DFT results

MnCo2Ga8 (Cmmm) by GGA-PBEsol (remark: without LO-TO splitting) => highest zone-center phonon 319 cm-1
Cu4Pt5(100) surface (I4/mmm), 4.0-Å-thick slab by MEAM (force field) => surface energy 1.56 J/m2
AlInP2 (Pm), point defect Si_P (site 1 of 6), 1 out of 12 by r²SCAN+D3(BJ)+SOC => calculated widest gap near the Fermi level 1.240 eV, calculated gap between filled and empty levels 0.000 eV [observed: Al0.5In0.5P (alloy, F-43m): smallest direct gap = 2.61 eV (film, 6e+17 carriers per cm³, p-type cladding layer in laser structure, photoreflectance)]
La3InGa (Fmmm) by GGA-PBEsol => volume 28.8 Å³/atom
Sc5CN4 (I4/m), (001) surface, 4.5 Å film by HSE06 hybrid DFT => calculated band gap 0.00 eV
CuGaO2 (copper gallium oxide) (Cmcm) by SevenNet-l3i5 (machine-learned potential) => volume 11.4 Å³/atom [observed: CuGaO2 (R-3m): volume = 11.32 Å³/atom (diffraction)]
BaMgGe (P213), (110) surface, 5.1 Å film by HSE12s => calculated band gap 0.67 eV
Ti7HfN4(010) surface (Imm2), 3.5-Å-thick slab by r2SCAN meta-GGA => surface energy 2.46 J/m2
Ir7Nb5 (Pmm2), point defect Ag_Ir (site 5 of 5), 1 out of 14 by r2SCAN meta-GGA => substitution energy 1.77 eV
In2Al3P5 (R3m), (11-20) surface, 6.0 Å film by optB88-vdW => ionization potential 5.68 eV
Al2S2Te (I41md) by PET-OMAD-S+D3(BJ) (machine-learned potential) => volume 23.4 Å³/atom
Ni8P(101) surface (I4/mmm), 9.4-Å-thick slab by r2SCAN meta-GGA (remark: doubtful) => work function 4.56 eV
Cd2UO5 (C2/c), neutral point defect V_O (site 3 of 3), 32-atom simulation cell by r²SCANh => calculated widest gap near the Fermi level 1.948 eV, calculated gap between filled and empty levels 1.948 eV
AgNbTaS4, neutral point defect Ag_Nb in a sheet, 28 atoms per supercell, pure elements as reference by TM (remark: doubtful: it includes the strain energy of another functional's geometry) => formation energy 4.71 eV
SnFe5(10-10) surface (P-3m1), 10.6-Å-thick slab by HISS => work function 3.53 eV
MnCoSi2 (C2/m) by optB88-vdW => density of states within about 0.4 eV of the Fermi level 0.367 states/eV per atom